{"formula": "Co4 Si7 Zr4", "sg": "I4/mmm", "case": "(321) facet, spin-paired calculation", "xc": "r²SCAN", "vacuum work function [eV]": 4.25}
{"formula": "wurtzite GaP", "sg": "P6_3mc", "case": "(10-13) facet", "xc": "r²SCAN", "surface formation energy [J/m²]": 1.01, "measured": "GaP (F-43m): surface energy = 2.6 J/m² (single crystal, (100) face, indentation bend fracture)"}
{"formula": "As4Se4", "sg": "P21/c", "xc": "HSE06+D3", "theoretical band gap Eg [eV]": 1.50, "measured": "As4Se4 (amorphous): optical gap = 2.0 eV (approximate)"}
{"formula": "B4 Cr3", "sg": "Immm", "xc": "PBEsol", "volume [Å³/atom]": 7.8, "measured": "volume = 8.20 Å³/atom (diffraction)"}
{"formula": "Ca1 O3 Zn2", "sg": "Imm2", "xc": "r²SCAN", "heat of formation [eV per atom]": -2.07}
{"formula": "Ba3PbCl8", "sg": "I4/mmm", "xc": "G₀W₀@HSE06", "lowest direct QP gap from one-shot GW starting from HSE06 [eV]": 7.45, "difference between the lowest direct and fundamental band gaps (E_dir − Eg) from G₀W₀ on top of HSE06 [eV]": 0.32}
{"formula": "rock-salt LiBr", "sg": "Fm-3m", "xc": "r²SCAN+rVV10", "magnetic moment per atom [μB/atom]": 0.00}
{"formula": "NaSbTe2", "sg": "R-3m", "xc": "r²SCAN", "theoretical band gap Eg [eV]": 0.98, "measured": "NaSbTe2 (alloy, Fm-3m): band gap = 0.47 eV"}
{"formula": "Fe3B7O13I", "sg": "R3c", "xc": "PBEsol+DMFT at 600 K", "proportion of states on the magnetic ions at the poorer edge of the DMFT band gap, defined as 0 if the gap is absent or set by a broad band [%]": 86}
{"formula": "B10 Ba2 Pt1", "sg": "Pbam", "case": "temperature: 300, bands: hse06, doping: 20", "xc": "Boltzmann transport in two models of scattering (r²SCAN's bands fitted to HSE06's, with spin-orbit coupling)", "dual-sign Seebeck coefficient at 300 K [μV/K]": 0.0}
{"formula": "beta-Co2SiO4", "xc": "r²SCAN+U", "modulus of rigidity [GPa]": 83, "Young's modulus E [GPa]": 218, "measured": "Co2SiO4 (phase not stated): shear modulus = 62 GPa (300 K, isotropic average)"}
{"formula": "Ca1 Mn1 Se2", "sg": "R-3m", "xc": "r²SCAN", "density [g cm⁻³]": 4.56, "energy relative to competing phases [meV/atom]": 59, "cohesive energy [eV per atom]": 4.17}
{"formula": "C1 K1 N1 S1", "sg": "Pbcm", "xc": "r²SCAN", "magnetic moment per atom [μB/atom]": 0.00}
{"formula": "Mn3 Ni5", "sg": "Cmmm", "case": "(221) facet", "xc": "r²SCAN+rVV10", "surface formation energy [J/m²]": 2.50}
{"formula": "Al1 P1 S4", "sg": "P-42c", "case": "(001) facet", "xc": "r²SCAN+rVV10", "surface formation energy [J/m²]": 0.14}
{"formula": "Ce1 Mo6 S8", "sg": "R-3", "xc": "r²SCAN+rVV10", "bulk modulus [GPa]": 90}